Calculated properties

[DFT-PBEsol] FePt [Pm-3m] (remark: not the ground state): volume = 13.7 Å³/atom [experiment: FePt (P4/mmm): volume 13.80 Å³/atom (diffraction)]
[SevenNet-l3i5 (machine-learned potential)] Sn4Si3C [P3m1]: formation energy = 0.46 eV/atom
[LAK] LaRh2As2 [P4/nmm], (001) biaxial strain, ε = +1.5%: density of states within about 0.2 eV of the Fermi level = 0.691 states/eV per atom
[DFT-PBE] defect chalcopyrite CdIn2Te4 [I-4], cell parameters taken from CdGa2Te4: mean distance to the nearest neighbour = 2.800 Å, mean distance from the In site to its 4 nearest neighbours = 2.803 Å
[DFT-PBE] InGaPAs [R3m], (0001) biaxial strain, ε = -1.2% (remark: doubtful: so small a gap may close between the k-points): theoretical band gap = 0.10 eV
[MACE-MPA-0 (machine-learned potential)] FeRu3Zn2Si2 [I4mm]: formation energy = -0.31 eV/atom
[MACE-MPA-0 (machine-learned potential)] MoSi2-type FeAl2 [I4/mmm]: shear modulus (Hill average) = 97.21 GPa, Young's modulus (Hill average) = 237.0 GPa, elastic constant C11 = 218.6 GPa, elastic constant C12 = 114.8 GPa, elastic constant C13 = 98.05 GPa, elastic constant C33 = 208.4 GPa
[DFT-PBEsol] Zn4SSe2Te [Pm]: lattice constant a = 6.569 Å, lattice constant b = 4.007 Å, lattice constant c = 6.935 Å, density = 5.268 g/cm³, mean distance to the nearest neighbour = 2.405 Å, β of the conventional cell = 90.08 °
[DFT-PBE] HfTiZr2O8 [I-42m], +1.5% biaxial strain in the (110) plane (remark: without LO-TO splitting): highest zone-center phonon = 727 cm-1
[hybrid DFT (HSE06)] wurtzite GaN: theoretical band gap = 3.24 eV [experiment: band gap 3.39 eV (300 K)]
[DFT-PBEsol] CoNiGeSi [P4mm], (100) biaxial strain, ε = -1.5%: lattice constant c = 4.707 Å, density = 7.663 g/cm³, mean distance to the nearest neighbour = 2.323 Å, shortest distance from Co to its first shell of neighbours = 2.344 Å, longest distance from Co to its first shell of neighbours = 2.698 Å, strain normal to the (100) plane = 2.511 %
[GLLB-SC] Bi2MoO6 [Cmce]: theoretical smallest direct gap = 0.742 eV
[HSE03] cubic KNbO3, shear strain of +0.75% between the [001] and [110] directions: theoretical smallest direct gap = 3.071 eV
[DFT (LDA)] BaSrZr2O6 [R3m]: hole mass (harmonic mean over directions) = 1.259 m_e
[DFT-PBE] MgTe [P6422] (remark: doubtful: it includes the strain energy of another functional's geometry): energy relative to the wurtzite structure = 97.28 meV/atom
[DFT (r2SCAN)] ordered Sn0.5Si0.5O2 [P2_1]: theoretical band gap = 3.09 eV